Simulation summary

Within HSE06, monoclinic Sc6SnGeO4 in C2/m is found to have a DOS near EF (about ±0.4 eV) of 0.361 states/eV per atom. Within r2SCAN, rhombohedral Ti7Nb6 in R-3m is found to have a DOS near EF (about ±0.4 eV) of 1.540 states/eV per atom. Within HSE06, trigonal W5MoN6 in P3m1 (under biaxial strain of -2% in the (0001) plane) is found to have a DOS near EF (about ±0.4 eV) of 0.533 states/eV per atom. Within r2SCAN, hexagonal Zr2FeZn3 in P6_3/mmc is found to have a DOS near EF (about ±0.4 eV) of 0.667 states/eV per atom and a near-EF spin polarization of -18.93 %. Within LDA, Zr2TiCrS8 in P-3m1 is found to have a DOS near EF (about ±0.4 eV) of 0.337 states/eV per atom, a near-EF spin polarization of 46.00 % and a largest atomic spin magnetic moment of 2.243 μ_B. Within HISS, trigonal Sc3Ni2Cu in P-3m1 (under biaxial strain of -1.6% in the (0001) plane) is found to have a DOS near EF (about ±0.4 eV) of 0.488 states/eV per atom, a strain energy per atom of 4.565 meV atom⁻¹ and a mean in-plane stress σ∥ (positive = tensile) of -2.789 GPa. Within HSE06, tetragonal YBa2Ag3O6 in P4/mmm (at p = 16 GPa) is found to have a DOS near EF (about ±0.4 eV) of 0.074 states/eV per atom. Within r2SCAN, tetragonal NbPd4Au3 in I4/mmm (remark: doubtful) is found to have a DOS near EF (about ±0.4 eV) of 0.515 states/eV per atom. Within LDA, orthorhombic Pd2As in Cmc2_1 is found to have a DOS near EF (about ±0.4 eV) of 0.391 states/eV per atom. Within r2SCAN, orthorhombic VNiPd in Pmmn is found to have a DOS near EF (about ±0.4 eV) of 0.835 states/eV per atom. tetragonal Ru2NiCuAl2 in P4mm (at p = 5 GPa) was studied in rev-vdW-DF2, where its DOS near EF (about ±0.4 eV) equals 0.836 states/eV per atom. trigonal TaMoCN in P3m1 (under biaxial strain of +1% in the (0001) plane) was studied in r2SCAN, where its DOS near EF (about ±0.4 eV) equals 0.404 states/eV per atom, its strain energy per atom equals 4.768 meV atom⁻¹ and its mean in-plane stress σ∥ (positive = tensile) equals 6.953 GPa. Within PBEsol, TiFe6Ge6 in Immm is found to have a DOS near EF (about ±0.4 eV) of 0.995 states/eV per atom, a near-EF spin polarization of -38.96 % and a largest atomic spin magnetic moment of 1.380 μ_B. In experiments on TiFe6Ge6 (P6/mmm), the ordered moment is 1.68 μB (for Fe, 2 K, powder neutron diffraction). Within PBEsol, rhombohedral PuCo3 in R-3m (+1.5% biaxial strain parallel to (0001), zero out-of-plane strain) (remark: doubtful) is found to have a DOS near EF (about ±0.4 eV) of 2.027 states/eV per atom, a near-EF spin polarization of 74.36 %, a largest atomic spin magnetic moment of 4.611 μ_B, a strain energy per atom of 6.591 meV atom⁻¹ and a mean in-plane stress σ∥ (positive = tensile) of 5.066 GPa. Within LDA, orthorhombic TaV2Ni6Hg3 in Cmmm is found to have a DOS near EF (about ±0.4 eV) of 0.980 states/eV per atom. trigonal Ni2Au3CuSn6 in P-31c was studied in PBEsol, where its DOS near EF (about ±0.4 eV) equals 0.398 states/eV per atom and its total energy with respect to the P-31m configuration with 67% unlike-atom pairs equals 0.721 meV atom⁻¹. Within optPBE-vdW, orthorhombic Sn2Cd6Se6TeS in Imm2 (in the unit cell of Sn2Ge6Se6TeS) is found to have a DOS near EF (about ±0.4 eV) of 0.155 states/eV per atom. Within HLE17, monoclinic Y5ScSb6 in C2/m (under biaxial strain of -0.75% in the (001) plane) is found to have a DOS near EF (about ±0.4 eV) of 0.126 states/eV per atom. Within rev-vdW-DF2, orthorhombic ordered VS0.5Se1.5 in Pmn2_1 (under biaxial strain of -1.5% in the (001) plane) (remark: doubtful: the average over energy may be far from the value at the Fermi level itself, and can even change the other way) is found to have a DOS near EF (about ±0.4 eV) of 0.654 states/eV per atom. Within OFR2, tetragonal Ag2FeCuSb2O8 in P-4 is found to have a DOS near EF (about ±0.4 eV) of 0.216 states/eV per atom, a near-EF spin polarization of -39.97 % and a largest atomic spin magnetic moment of 3.566 μ_B. triclinic CoCu2Sb8 in P-1 was studied in HSE06, where its DOS near EF (about ±0.4 eV) equals 0.318 states/eV per atom. Ba6Zn2HgIn3 in Immm (+2.25% shear strain between [010] and [100]) was studied in r2SCAN, where its DOS near EF (about ±0.4 eV) equals 0.738 states/eV per atom, its strain energy per atom equals 1.103 meV atom⁻¹ and its stress in shear equals 0.429 GPa. Y5ScNi2Zn4 in C2/m (+1% biaxial strain in the (001) plane) was studied in r²SCAN+rVV10+SOC, where its DOS near EF (about ±0.4 eV) equals 0.643 states/eV per atom. Within r²SCAN+rVV10, cubic CO2 in Fm-3m (at p = 6 GPa) is found to have a DOS near EF (about ±0.4 eV) of 0.584 states/eV per atom and an enthalpy difference with respect to the Cmce structure of 3646 meV atom⁻¹.